Computed values

Calculations on MnTiF6 [P-1] (-3% biaxial strain in the (010) plane) with DFT-PBEsol (remark: doubtful) yield an atomic volume of 13.5 Å3/atom. Experimentally, C8H8N4O2 (P21/c) at ambient pressure has a volume of 8.95 Å³/atom (100 K, diffraction). With r2SCAN+D3(BJ)-ATM, we obtain for C₈H₈N₄O₂ [P2₁/c] (pressurized to 2 GPa) an atomic volume of 8.0 Å3/atom.